Simulation summary

With HSE06+D3, we obtain for orthorhombic As₂Te₃ [Pnma] a magnetic moment per atom of 0.00 Bohr magnetons per atom. With Boltzmann equation in PET-MAD, on a structure that the potential relaxed and DFT didn't, we obtain for tetragonal CoZnIn₂ [P4₂/mnm] (temperature: 300) (remark: without scattering by electrons) an average lattice thermal conductivity at 300 K from the Boltzmann transport equation with a machine-learned potential of 2.29 W/(m·K), a largest principal value of the lattice thermal conductivity tensor at 300 K (machine learning interatomic potential, phonon BTE) of 2.31 W/(m·K), a MLIP-BTE phonon thermal conductivity at 300 K, minimised over all directions of 2.28 W/(m·K), a κL anisotropy (max/min) at 300 K from the phonon BTE with an ML potential of 1.02, a MLIP-BTE average κ_lat at 300 K with no isotope scattering of 2.30 W/(m·K) and a BTE-calculated a-axis lattice thermal conductivity κL at T = 300 K using a machine learning potential (MLP) of 2.28 W/(m·K). Calculations on orthorhombic TaWCN [Pmm2] with r²SCAN yield a cell volume per atom of 10.6 Å3/atom. With r2SCAN with independent particles and HSE06's gap, at long wavelengths, we obtain for La3Ge6N11 [P4bm] (gap: HSE06, wavelength: 589, thickness: 500) a static refractive index in the independent-particle approximation of 2.27 and a Δn(ω→0) in the IPA of 0.041. Calculations on the (01-12) surface of Tl6TeO12 [R-3] with r²SCAN yield a surface energy per unit area of 0.72 J/m^2. Calculations on cubic Co₃Ge₄Si₃ [Im-3m] with r²SCAN yield a formation energy from the elements of -0.01 eV/atom. Calculations on tetragonal ScAsSe [P4/nmm] with r²SCAN yield a cell volume per atom of 19.6 Å3/atom. With HSE06, we obtain for orthorhombic MnGe₇O₁₆ [Immm] a calculated band gap with SOC of 3.31 eV, a theoretical density of 6.12 g/cm^3 and a decomposition energy ΔEd (compound minus competing phases) of 1 meV atom⁻¹. With Boltzmann equation in r2SCAN, we obtain for monoclinic Tl₄CdZn₅Te₈ [C2] (temperature: 300) an isotropic average of the lattice thermal conductivity tensor at 300 K (Boltzmann transport, r2SCAN meta-GGA) of 0.44 W/(m·K), a lowest directional κL at 300 K (r2SCAN, phonon BTE) of 0.41 W/(m·K), a max-to-min anisotropy ratio of the phonon thermal conductivity at 300 K from r²SCAN BTE calculations of 1.24, a mean phonon Γ/ω (r2SCAN, 300 K) of 5.3 % and a relative coherence contribution to the lattice thermal conductivity at 300 K (r2SCAN) of 33 %. With r2SCAN+rVV10, we obtain for the (101) surface of Ba4PtSb2 [I-42d] (remark: may be polar) a surface energy per unit area of 0.66 J/m^2. With r²SCAN, we obtain for the monoclinic Sb₄Si₃O₁₂(110) surface [C2] (remark: may be polar) a surface energy per unit area of 0.84 J/m^2. With r²SCAN, we obtain for the cubic Laves phase LuCo₂(210) surface a surface energy per unit area of 1.89 J/m^2. Calculations on monoclinic CdBi₂O [P2/m] with r²SCAN yield a compression modulus of 51 GPa. Calculations on KSnBi [Imm2] with r²SCAN yield a cell volume per atom of 37.4 Å3/atom. With PBEsol, with HSE06's band energies, we obtain for tetragonal Al₂SnTe [I-42d] (carriers: holes) a percentage of hole resistivity due to acoustic phonon scattering (rounded to the nearest 5%) of 20 % and a m*_DOS,h (HSE06 bands) of 0.70 m₀. Calculations on Mg5In6 [C2/m] with r²SCAN yield a line resistivity at 8 nm linewidth and 300 K (square cross-section, r2SCAN with any spin-orbit coupling correction) of 14.8 μΩ-cm, a Drude scattering time τ at 300 K of 9.4 fs, a Ziman resistivity ρe-ph at T = 77 K (r²SCAN plus SOC correction, if any) of 1.71 μΩ-cm, a ħω_p (r²SCAN) of 7.85 eV, a temperature coefficient of the phonon-limited resistivity at 300 K (r2SCAN, with any spin-orbit correction) of 0.347 % per K and a resistivity anisotropy ρ_max/ρ_min (r2SCAN, with any spin-orbit correction) of 1.37. Calculations on CuAl3Sb2Te2 [Pmc21] with r²SCAN yield a largest principal value of the r2SCAN BTE lattice thermal conductivity tensor at 300 K of 14.17 W/(m·K). With r²SCAN, we obtain for tetragonal CaLaCu₂O₄ [I4/mmm] a magnetic moment per atom of 0.00 Bohr magnetons per atom. Calculations on the hexagonal ScHfB₄(0001) surface [P6/mmm] with r²SCAN yield a surface energy per unit area of 3.49 J/m^2. Measurements on PdH (Fm-3m) find a bulk modulus of 159 GPa (X-ray diffraction to 100 GPa). Calculations on PdH [Pbam] with r²SCAN yield a compression modulus of 154 GPa. Calculations on the rhombohedral Fe₄CoAlSi₄(11-20) surface [R3m] with GGA-PBEsol yield a surface energy per unit area of 2.07 J/m^2. With HSE06, we obtain for (SF3)(BF4) [P63mc] a calculated minimum direct energy gap of 7.98 eV. With r2SCAN+rVV10, we obtain for hexagonal Ga₄Se₃S [P6₃/mmc] a formation energy from the elements of -0.70 eV/atom. Calculations on Dy3BiO3 [P-1] with r²SCAN yield a formation energy from the elements of -3.12 eV/atom.